Q: What does LAK give for a freestanding sheet of ordered GeS0.5Se0.5 (uniaxial strain of +4% parallel to the shortest primitive vector, no Poisson relaxation) (remark: doubtful)?
A: The electron affinity is 3.23 eV.

Q: What does PBE give for tetragonal SrCr2As2 (space group I4/mmm) (+3.6% [001] uniaxial strain)?
A: The net magnetic moment is 0.00 μB/atom.

Task: estimate the optB88-vdW result for monoclinic HfPtS4 (space group P2/m) (ε_biax = +0.8% in the (001) plane).
Answer: volume 20.8 Å³/atom

Q: What does WC give for K2AuAlI6 (space group P4/mmm)?
A: The density of states within about 0.2 eV of the Fermi level is 0.087 states/eV per atom.

Q: What does PBE give for trigonal ordered Mg0.25Cd0.5Zn0.25S (space group P3m1) (-2.4% [11-20] uniaxial strain) (remark: doubtful: the cell isn't fully relaxed)?
A: The energy relative to the unstrained cell is 2.748 meV/atom and the uniaxial stress, positive in tension is -1.365 GPa.

Q: What does PBEsol give for TaNbP2 (space group Imm2) (-0.5% biaxial strain in the (010) plane)?
A: The volume is 15.5 Å³/atom.

Q: What does MACE-MPA-0 (machine-learned potential) give for tetragonal MnPdNi6 (space group P4/mmm)?
A: The formation energy is -0.03 eV/atom.

Q: What does PBE give for defect chalcopyrite ZnGa2Se4 (space group I-4) (ε_biax = +2% in the (001) plane)?
A: The computed smallest direct gap is 1.551 eV.
In experiments on unstrained ZnGa2Se4 (I-4), the band gap is 2.47 eV (powder, 295 K, diffuse reflectance).

Task: estimate the PBE+D3(BJ) result for MoReS2Se2 (space group P3m1).
Answer: formation energy -0.56 eV/atom

Task: estimate the PBEsol result for pyrite-type FeTe2 (remark: without LO-TO splitting).
Answer: highest zone-center phonon frequency 262 cm-1

Q: What does MACE-MPA-0 (machine-learned potential) give for villiaumite (NaF) (+2% [110] uniaxial strain, lateral dimensions fixed)?
A: The lowest optical phonon at the zone centre (negative if imaginary) is 186.0 cm⁻¹.

Q: What does HSE06@PBE give for ZnSiO3 (space group C2/m)?
A: The computed smallest direct gap is 5.065 eV.

Q: What does LDA give for hexagonal NbZrN2 (space group P-6m2)?
A: The density is 8.115 g/cm³, the mean distance to the nearest neighbour is 2.202 Å, the lattice constant a is 3.024 Å, the lattice constant c is 5.481 Å and the mean distance from the Nb site to its 6 nearest neighbours is 2.185 Å.

Q: What does SevenNet-0 (machine-learned potential) give for TiTaAl2 (space group Pmmm)?
A: The lowest optical phonon at the zone centre (negative if imaginary) is 69.36 cm⁻¹.

Task: estimate the PBEsol result for orthorhombic LiTiWO5 (space group Amm2) (+1.5% [001] uniaxial strain).
Answer: longest distance from O to its first shell of neighbours 2.119 Å and mean transverse strain -0.398 %

Q: What does PBE give for tetragonal RuNiSi2 (space group P4/mmm) (under an applied pressure of 6 GPa)?
A: The volume is 11.7 Å³/atom.

Q: What does PBEsol give for trigonal ordered Ga0.75Al0.25N (space group P3m1) (ε_biax = +3% in the (0001) plane, all other strains zero)?
A: The energy relative to the unstrained cell is 28.17 meV/atom and the mean in-plane stress, positive in tension is 12.63 GPa.

Q: What does MACE-MPA-0 (machine-learned potential) give for AlInGa4As6 (space group Cm) (+1.2% biaxial strain in the (001) plane)?
A: The energy relative to the unstrained cell is 2.823 meV/atom and the mean in-plane stress, positive in tension is 1.506 GPa.

Q: What does r2SCAN give for tetragonal Ba2RuTiO6 (space group P4/mmm) (remark: doubtful)?
A: The net magnetic moment is 0.20 μB/atom.

Q: What does PBE give for orthorhombic Nb4CN3 (space group Pmm2)?
A: The lattice constant a is 2.986 Å, the lattice constant b is 5.739 Å, the lattice constant c is 5.162 Å, the density is 7.988 g/cm³, the mean distance to the nearest neighbour is 2.232 Å and the shortest distance from Nb to its first shell of neighbours is 2.226 Å.

Q: What does LDA give for trigonal Sn3S5Se (space group P3m1)?
A: The hole mass (harmonic mean over directions) is 0.537 m_e.

Task: estimate the PW91 result for fluorite HfO2.
Answer: computed band gap 3.79 eV
Experimentally, HfO2 (phase not stated) has a band gap of 6.0 eV.

Q: What does PBE give for rhombohedral LuGaAl2O6 (space group R3)?
A: The elastic Debye temperature is 559.0 K.

Q: What does PW91 give for monoclinic ScInSe3 (space group Cm) (remark: doubtful: it includes the strain energy of another functional's geometry)?
A: The formation energy is -1.07 eV/atom.

Task: estimate the PBE result for SnSi2CGe2 (space group P3m1).
Answer: formation energy 0.55 eV/atom

Task: estimate the PET-OMat-S (machine-learned potential) result for MnP-type PdSi (space group Pnma) (ε_biax = +1.5% in the (010) plane).
Answer: energy relative to the unstrained cell 2.388 meV/atom and mean in-plane stress, positive in tension 1.604 GPa

Q: What does PET-MAD-S 1.6 (machine-learned potential) give for Nb5CN4 (space group R-3m) (at 5 GPa)?
A: The volume is 10.8 Å³/atom.

Q: What does PBE give for corundum V2O3?
A: The largest spin moment on one atom is 1.034 μB.
In experiments on it, the ordered moment is 1.2 μB (for V).

Q: What does MACE-MPA-0 (machine-learned potential) give for Cd2Zn4S3Te3 (space group Cm) (+2% biaxial strain in the (001) plane)?
A: The volume is 27.2 Å³/atom.

Task: estimate the EAM (force field) result for TiTa (space group Cmmm) (+2.4% uniaxial strain along [100]).
Answer: volume 17.9 Å³/atom

Q: What does PBEsol give for tetragonal Fe2IrAl (space group P4/mmm)?
A: The density is 11.14 g/cm³, the mean distance to the nearest neighbour is 2.553 Å, the lattice constant a is 2.659 Å and the mean distance from the Ir site to its 12 nearest neighbours is 2.611 Å.

Q: What does PBE0@PBE give for a sheet of As2Se3?
A: The computed smallest direct gap is 1.948 eV.